{"formula": "monoclinic Si₃As₄", "sg": "C2/m, no. 12", "xc": "r²SCAN", "shear modulus of elasticity [GPa]": 23, "E [GPa]": 53}
{"formula": "Ta2ZnGa5", "sg": "P-4m2", "xc": "r²SCAN", "shear modulus of elasticity [GPa]": 100, "E [GPa]": 244}
{"formula": "orthorhombic ruthenium disulfide (RuS₂)", "sg": "Pnnm, no. 58", "xc": "r²SCAN", "shear modulus of elasticity [GPa]": 117, "E [GPa]": 286}
{"formula": "monoclinic HfTi₃TaN₅", "sg": "Cm, no. 8", "xc": "r²SCAN", "shear modulus of elasticity [GPa]": 177, "E [GPa]": 441}
{"formula": "rhombohedral LiMgTi₂NbC₂O₃", "sg": "R3m, no. 160", "xc": "r²SCAN", "shear modulus of elasticity [GPa]": 89, "E [GPa]": 227}
{"formula": "orthorhombic AlGe₂P", "sg": "Pmm2, no. 25", "xc": "r²SCAN", "shear modulus of elasticity [GPa]": 53, "E [GPa]": 131}
{"formula": "cubic Ti₃PdN", "sg": "Pm3̄m, no. 221", "xc": "r²SCAN", "shear modulus of elasticity [GPa]": 109, "E [GPa]": 276}
{"formula": "orthorhombic CaV₂O₅", "sg": "Pmmn, no. 59", "xc": "r2SCAN+U", "shear modulus of elasticity [GPa]": 49, "E [GPa]": 122}
{"formula": "tetragonal RuOsBe₂Ge₂", "sg": "P4mm, no. 99", "xc": "r²SCAN", "shear modulus of elasticity [GPa]": 162, "E [GPa]": 388}
{"formula": "tetragonal PdZn₃", "sg": "I4/mmm, no. 139", "xc": "r²SCAN", "shear modulus of elasticity [GPa]": 45, "E [GPa]": 121}
{"formula": "rhombohedral CuBe₃CoO₅", "sg": "R3m, no. 160", "xc": "r2SCAN+U", "shear modulus of elasticity [GPa]": 114, "E [GPa]": 290}
{"formula": "triclinic K₂BaNi₃O₆", "sg": "P1̄, no. 2", "xc": "r2SCAN+U", "shear modulus of elasticity [GPa]": 26, "E [GPa]": 68}
{"formula": "RbLaIn4I8", "sg": "I-4", "xc": "r2SCAN+rVV10", "shear modulus of elasticity [GPa]": 6.4, "E [GPa]": 17}
{"formula": "orthorhombic CsBa₅Ta₄Nb₂O₁₈", "sg": "Pmmm, no. 47", "xc": "GGA-PBEsol", "shear modulus of elasticity [GPa]": 105, "E [GPa]": 267}
{"formula": "orthorhombic HfTa₂ON₄", "sg": "Cmcm, no. 63", "xc": "r²SCAN", "shear modulus of elasticity [GPa]": 94, "E [GPa]": 245}
{"formula": "orthorhombic MgBeS₂", "sg": "Pna2₁, no. 33", "xc": "r2SCAN+rVV10", "shear modulus of elasticity [GPa]": 35, "E [GPa]": 91}
{"formula": "double perovskite barium magnesium tungstate", "xc": "r²SCAN", "shear modulus of elasticity [GPa]": 82, "E [GPa]": 205}
{"formula": "tetragonal TlBa₂Sr₂V₃O₁₂", "sg": "I4₁/acd, no. 142", "xc": "r²SCAN", "shear modulus of elasticity [GPa]": 28, "E [GPa]": 75}
{"formula": "G-phase Ta₆Co₁₆Si₇", "xc": "r²SCAN", "shear modulus of elasticity [GPa]": 141, "E [GPa]": 355}
{"formula": "antiperovskite Ca3BiN", "sg": "Pm-3m", "xc": "r²SCAN", "shear modulus of elasticity [GPa]": 52, "E [GPa]": 120}
{"formula": "TlBiS2", "sg": "R-3m", "xc": "r2SCAN+rVV10", "shear modulus of elasticity [GPa]": 25, "E [GPa]": 64}
{"formula": "Rh2Si", "sg": "Fm-3m", "xc": "r²SCAN", "shear modulus of elasticity [GPa]": 54, "E [GPa]": 150}
{"formula": "β-NaFeO2-type magnesium silicon nitride", "xc": "r2SCAN+rVV10", "shear modulus of elasticity [GPa]": 113, "E [GPa]": 283, "observed": "shear modulus = 113 GPa (powder), Young's modulus = 281 GPa (powder)"}
{"formula": "HgGeSe3", "sg": "P2221", "xc": "r2SCAN+rVV10", "shear modulus of elasticity [GPa]": 14, "E [GPa]": 36}